Calculated properties

PBEsol run on SnSi7C8 (space group P3m1) (remark: without LO-TO splitting) finished: maximum zone-center phonon frequency (no LO-TO splitting) = 940 cm-1
GFN1-xTB (tight binding) run on wurtzite InN (space group P6_3mc), biaxially strained by +0.5% in the (11-20) plane (remark: without LO-TO splitting) finished: maximum zone-center phonon frequency (no LO-TO splitting) = 430 cm-1; vs lab value: InN (F-43m): highest zone-centre phonon = 457 cm⁻¹ (film, Raman scattering)
PBEsol run on GaAlNP (space group P3m1) (remark: without LO-TO splitting) finished: maximum zone-center phonon frequency (no LO-TO splitting) = 664 cm-1
PET-OMAD-S (machine-learned potential) run on Ta2NbBiO10 (space group Pm) (remark: without LO-TO splitting) finished: maximum zone-center phonon frequency (no LO-TO splitting) = 865 cm-1
PBEsol run on Pt2ZnAg (space group P4/mmm) (remark: without LO-TO splitting) finished: maximum zone-center phonon frequency (no LO-TO splitting) = 211 cm-1
MACE-MPA-0 (machine-learned potential) run on CuPd3 (space group I4/mmm) (remark: without LO-TO splitting) finished: maximum zone-center phonon frequency (no LO-TO splitting) = 201 cm-1
GFN1-xTB (tight binding) run on hexagonal diamond Si, +2.4% [0001] uniaxial strain, lateral dimensions fixed (remark: without LO-TO splitting) finished: maximum zone-center phonon frequency (no LO-TO splitting) = 423 cm-1; vs lab value: unstrained Si (4-layer polytype, P63/mmc): highest zone-centre phonon = 516 cm⁻¹ (powder, Raman at room temperature)
PET-OMAD-S (machine-learned potential) run on TaNbC2 (space group P-3m1) (remark: without LO-TO splitting) finished: maximum zone-center phonon frequency (no LO-TO splitting) = 657 cm-1
SevenNet-0 (machine-learned potential) run on Al2Ru (space group I4/mmm) (remark: without LO-TO splitting) finished: maximum zone-center phonon frequency (no LO-TO splitting) = 343 cm-1
LDA run on SnGeO2 (space group P4/nmm) (remark: without LO-TO splitting) finished: maximum zone-center phonon frequency (no LO-TO splitting) = 549 cm-1
PET-OMat-S (machine-learned potential) run on In2TeSe, atomically thin sheet, isotropic in-plane strain of -1% (remark: without LO-TO splitting) finished: maximum zone-center phonon frequency (no LO-TO splitting) = 205 cm-1
MACE-MPA-0 (machine-learned potential) run on MgZnO2 (space group R-3m), -0.5% uniaxial strain along [11-20] (remark: without LO-TO splitting) finished: maximum zone-center phonon frequency (no LO-TO splitting) = 544 cm-1
PW91 run on wurtzite SiGe, +2% [1-100] uniaxial strain, lateral dimensions fixed (remark: without LO-TO splitting) finished: maximum zone-center phonon frequency (no LO-TO splitting) = 392 cm-1; vs lab value: Si0.5Ge0.5 (diamond-type random alloy, Fd-3m): highest zone-centre phonon = 490 cm⁻¹ (film, 300 K, Raman scattering)
PBEsol run on AlGaInP3 (space group P6_3mc) (remark: without LO-TO splitting) finished: maximum zone-center phonon frequency (no LO-TO splitting) = 445 cm-1
SevenNet-l3i5 (machine-learned potential) run on BiLiO3 (space group R-3) (remark: without LO-TO splitting) finished: maximum zone-center phonon frequency (no LO-TO splitting) = 578 cm-1
r2SCAN run on beta-MgPd3 (space group Pm-3m) (remark: without LO-TO splitting) finished: maximum zone-center phonon frequency (no LO-TO splitting) = 253 cm-1
rev-vdW-DF2 run on B2NP (space group P-6m2) (remark: without LO-TO splitting) finished: maximum zone-center phonon frequency (no LO-TO splitting) = 1338 cm-1
r2SCAN run on C, sheet (remark: without LO-TO splitting) finished: maximum zone-center phonon frequency (no LO-TO splitting) = 1598 cm-1
SevenNet-l3i5 (machine-learned potential) run on SiZrO4 (space group I-4m2), -2.4% biaxial strain in the (001) plane (remark: without LO-TO splitting) finished: maximum zone-center phonon frequency (no LO-TO splitting) = 797 cm-1; vs lab value: unstrained SiZrO4 (zircon, tetragonal, I41/amd): highest zone-centre phonon = 1008 cm⁻¹ (Raman spectroscopy)
PET-MAD-S 1.6+D3(BJ) (machine-learned potential) run on Mg2Cd2S3Se (space group Pmm2) (remark: without LO-TO splitting) finished: maximum zone-center phonon frequency (no LO-TO splitting) = 362 cm-1
PBEsol+U run on rutile NiF2 (space group P4_2/mnm) (remark: without LO-TO splitting) finished: maximum zone-center phonon frequency (no LO-TO splitting) = 536 cm-1
PET-OMAD-S (machine-learned potential) run on SbPbS2 (space group P63/mmc) (remark: without LO-TO splitting) finished: maximum zone-center phonon frequency (no LO-TO splitting) = 321 cm-1
MACE-MPA-0 (machine-learned potential) run on Al4P2AsSb (space group P-42m), uniaxially strained by -3.6% along [110] (remark: without LO-TO splitting) finished: maximum zone-center phonon frequency (no LO-TO splitting) = 389 cm-1
PBEsol run on 3R-AlCuO2, biaxially strained by +0.8% in the (0001) plane (remark: without LO-TO splitting) finished: maximum zone-center phonon frequency (no LO-TO splitting) = 749 cm-1; vs lab value: unstrained AlCuO2 (delafossite, R-3m): highest zone-centre phonon = 767 cm⁻¹ (powder, Raman spectroscopy)
r2SCAN run on FeNbSb (space group F-43m) (remark: without LO-TO splitting) finished: maximum zone-center phonon frequency (no LO-TO splitting) = 266 cm-1
MACE-MPA-0 (machine-learned potential) run on Ni2PI (space group R-3m) (remark: doubtful: it relaxed to a cell whose proportions differ from the given one's by over 8%; without LO-TO splitting) finished: maximum zone-center phonon frequency (no LO-TO splitting) = 300 cm-1
SevenNet-0 (machine-learned potential) run on ScSbSe2Te, sheet (remark: without LO-TO splitting) finished: maximum zone-center phonon frequency (no LO-TO splitting) = 224 cm-1
SevenNet-0 (machine-learned potential) run on Sn2SSe (space group P4/mmm), on the lattice of Cd2SSe (remark: without LO-TO splitting) finished: maximum zone-center phonon frequency (no LO-TO splitting) = 138 cm-1
MACE-MPA-0 (machine-learned potential) run on Ti2Zr3O10 (space group I4/mmm) (remark: without LO-TO splitting) finished: maximum zone-center phonon frequency (no LO-TO splitting) = 659 cm-1
r2SCAN run on Hf2CSn MAX phase (remark: without LO-TO splitting) finished: maximum zone-center phonon frequency (no LO-TO splitting) = 582 cm-1
rev-vdW-DF2 run on tetragonal BiOBr (remark: without LO-TO splitting) finished: maximum zone-center phonon frequency (no LO-TO splitting) = 450 cm-1
SevenNet-0+D3(BJ) (machine-learned potential) run on NaKF2 (space group R-3m) (remark: without LO-TO splitting) finished: maximum zone-center phonon frequency (no LO-TO splitting) = 284 cm-1